LC-ωPBE run on monoclinic Ag₂CdGeS₃Se in Cm finished: calculated smallest direct gap = 6.207 eV
PBEsol+D3 run on monoclinic Br₃CsF₆Rb₂ in C2/m finished: hole mass (harmonic mean over directions) = 2.901 m_e, highest zone-centre vibration of the computed cell = 460.8 cm⁻¹, energy of mixing from RbBrF2 and CsBrF2 in the R-3m structure = 0.384 meV/atom
r2SCAN+SOC run on LiScAlBiO6 in R3, -3% uniaxial strain along [1-100] finished: calculated band gap = 1.8 eV
hybrid DFT (HSE06) run on tetragonal GeMgNa₂Te₄ in I-42m finished: calculated smallest direct gap = 0.971 eV
DFT (PBEsol) run on monoclinic Ag₃BiCd₂O₆ in C2/m, -2% biaxial strain in the (010) plane (remark: without LO-TO splitting) finished: top optical phonon = 589 cm-1
PET-OMAD-S (machine-learned potential) run on monoclinic BrClILi₃ in Cc, +1.5% biaxial strain in the (100) plane finished: energy relative to the unstrained cell = 1.212 meV/atom, mean in-plane stress, positive in tension = 0.498 GPa
hybrid DFT (HSE06) run on triclinic AsBr₃CdCl₃Rb in P1 finished: lowest optical phonon at the zone centre (negative if imaginary) = 21.17 cm⁻¹
DFT (r2SCAN) run on rhombohedral AlMo₃Nb₃Ta in R3 finished: volume = 17 Å³/atom
DFT (PBEsol) run on cubic AsGa₄N₃ in P-43m finished: highest zone-centre vibration of the computed cell = 518.5 cm⁻¹, energy of mixing from GaAs and GaN in the F-43m structure = 290.6 meV/atom
r2SCAN+D3(BJ)-ATM run on cubic H₆K₂Pd in Fm-3m (remark: without LO-TO splitting) finished: top optical phonon = 1980 cm-1
hybrid DFT (HSE06) run on rhombohedral ordered Mg₀.₂Cd₀.₈Se in R3m, +2.4% biaxial strain in the (0001) plane finished: strain normal to the (0001) plane = -1.933 %
DD-RSH-CAM run on monoclinic BiO₂ in C2/c, -2.4% uniaxial strain along [100] finished: calculated band gap = 2.9 eV; vs experiment: unstrained BiO2 (monoclinic, C2/c): optical gap 2.0 eV (powder, UV-Vis diffuse reflectance)
DFT (PBEsol) run on TiAl6 in C2/m finished: volume = 16 Å³/atom
DFT (r2SCAN) run on tetragonal CGe₄Si₅ in I-4m2, at 3 GPa (remark: without LO-TO splitting) finished: top optical phonon = 569 cm-1
WC run on trigonal CoCs₂FS₂ in P-3m1 finished: calculated band gap = 0.8 eV
DFT (r2SCAN) run on cubic CoGeMn₂ in F-43m, +3% shear strain between [110] and [001] (remark: doubtful: the run may have ended in a false, metastable or unconverged electronic or spin state) finished: density of states within about 0.2 eV of the Fermi level = 0.449 states/eV per atom, mean Fermi velocity = 4.294 10⁵ m/s, spin polarisation near the Fermi level = -17.05 %, largest spin moment on one atom = 3.828 μB, energy relative to the unstrained cell = 2.751 meV/atom, shear stress = 2.169 GPa
DFT (PBEsol) run on orthorhombic ordered Sc₀.₈Ga₀.₂N in Immm finished: mean electron mass = 0.27 m_e
DFT (r2SCAN) run on orthorhombic CaMg₃O₄ in Cmmm finished: elastic Debye temperature = 839.0 K
DFT (r2SCAN) run on MnP-type GeNi, -0.8% biaxial strain in the (010) plane finished: lattice constant a = 5.241 Å, lattice constant b = 3.499 Å, lattice constant c = 5.764 Å, density = 8.254 g/cm³, mean distance to the nearest neighbour = 2.319 Å, shortest distance from Ge to its first shell of neighbours = 2.319 Å; vs experiment: GeNi (Pnma): a = 5.4, b = 3.45, c = 5.85 Å (powder, X-ray diffraction, on the paper's own axes)
DFT (r2SCAN) run on trigonal CaF₆FeIn in P3m1 finished: net moment = 0.6 μB/atom
TM run on tetragonal AgIn₅La in P4/mmm finished: volume = 25 Å³/atom
DFT (r2SCAN) run on Heusler MnRh₂Sn in Fm-3m finished: density = 10.31 g/cm³, mean distance to the nearest neighbour = 2.708 Å, lattice constant a = 6.253 Å, mean distance from the Sn site to its 8 nearest neighbours = 2.708 Å; vs experiment: a = 6.242 Å (L2_1 Heusler, 293 K)
r2SCAN+D3(BJ) run on 1T-PdSe₂ in P-3m1 finished: volume = 20 Å³/atom; vs experiment: PdSe2 (Pbca): volume 21.20 Å³/atom (diffraction)
DFT (PBEsol) run on monoclinic AlCaInO₄ in P2₁/m finished: energy of formation = -2.5 eV/atom
hybrid DFT (HSE06) run on monoclinic ordered In₀.₂₅Ga₀.₇₅As in Cm finished: density = 5.336 g/cm³, mean distance to the nearest neighbour = 2.476 Å, lattice constant a = 13.57 Å, lattice constant b = 4.090 Å, lattice constant c = 7.099 Å, β of the conventional cell = 99.94 °
DFT (r2SCAN) run on Pt5GaP in P4/mmm finished: density of states within about 0.2 eV of the Fermi level = 0.141 states/eV per atom
SCAN run on hexagonal Al₃Hf₂Nb₂ in P6/mmm finished: energy of formation = -0.3 eV/atom
r2SCAN+SOC run on monoclinic ordered Ca₂CuSb₀.₅As₀.₅Bi in Cm finished: density of states within about 0.2 eV of the Fermi level = 0.420 states/eV per atom
DFT-LDA run on cubic PtSi₂ in Fm-3m finished: density of states within about 0.2 eV of the Fermi level = 0.300 states/eV per atom, mean Fermi velocity = 6.523 10⁵ m/s
DFT (r2SCAN) run on tetragonal CuGaMg₄ in I422 (remark: without LO-TO splitting) finished: top optical phonon = 272 cm-1
DFT-LDA run on tetragonal Fe₄Ni₅ in I4/mmm finished: density of states within about 0.2 eV of the Fermi level = 1.132 states/eV per atom, spin polarisation near the Fermi level = -67.10 %, largest spin moment on one atom = 2.576 μB
DFT (PBEsol) run on tetragonal CuGdGe₂Mn in I-4m2, -3.6% biaxial strain in the (100) plane, other dimensions held (remark: without LO-TO splitting) finished: top optical phonon = 303 cm-1